First-principles data

formula, space group, system, theory, remark, result, experiment
RaAuSF, P4/nmm, -, LDA, -, volume 20.5 Å³ per atom, -
SrWS4, I41/a, -, r²SCAN+SOC, -, energy of formation -1.17 eV per atom, -
HfZrV2Ge2, I4mm, -, HISS, -, volume 16.4 Å³ per atom, -
hexagonal close-packed rhodium metal, -, -, PBEsol, -, volume 13.6 Å³ per atom, Rh (Fm-3m): volume = 13.75 Å³/atom (diffraction)
Ti2AgAl3, Cmmm, -, HSE06, -, density of states within about 0.2 eV of the Fermi level 0.282 states/eV per atom; shear modulus (Hill average) 74.15 GPa; Young's modulus (Hill average) 183.6 GPa; Poisson's ratio (Hill average) 0.238; longitudinal speed of sound in a polycrystal 6.632 km/s; transverse speed of sound in a polycrystal 3.890 km/s, -
BaInAl3, F222, -, rev-vdW-DF2, doubtful, density of states within about 0.4 eV of the Fermi level 0.287 states/eV per atom, -
Rh2PdAl, I4/mmm, -, PBEsol, -, density of states within about 0.2 eV of the Fermi level 1.220 states/eV per atom; mean Fermi velocity 2.355 10⁵ m/s; shear modulus (Hill average) 78.92 GPa; Young's modulus (Hill average) 211.9 GPa; elastic constant C11 286.6 GPa; elastic constant C12 187.6 GPa, -
BaPt2Cu2, I4/mmm, -, SevenNet-0 (machine-learned potential), -, volume 20.4 Å³ per atom, -
MoAl2Cu, Pmmm, on the lattice of MoPt2Cu, HISS, -, density of states within about 0.2 eV of the Fermi level 0.365 states/eV per atom; mean Fermi velocity 6.375 10⁵ m/s, -
In4N3P, P3m1, -, LDA, -, volume 17.3 Å³ per atom, -
ZrTe, P4/nmm, -, PET-OMat-S (machine-learned potential), -, volume 26.2 Å³ per atom, ZrTe (P-6m2): volume = 23.68 Å³/atom (diffraction)
NbRuSi, P-6m2, +1% biaxial strain in the (10-10) plane, PBEsol, -, lowest optical phonon at the zone centre (negative if imaginary) 128.9 cm⁻¹, -
Mg3Hg3S4Te2, P3m1, -, r²SCAN+SOC, -, volume 27.6 Å³ per atom, -
Al2InP3, P3m1, -, r2SCAN, -, density 3.274 g/cm³; mean distance to the nearest neighbour 2.391 Å; lattice constant a 3.967 Å; lattice constant c 9.741 Å; mean distance from the In site to its 4 nearest neighbours 2.506 Å, -
scandium sesquisulfide, R-3, -, PBEsol, -, volume 21.1 Å³ per atom, -
chalcopyrite ZnGeSb2, I-42d, +3% biaxial strain in the (001) plane, r2SCAN, without LO-TO splitting, top optical phonon 218 cm⁻¹, -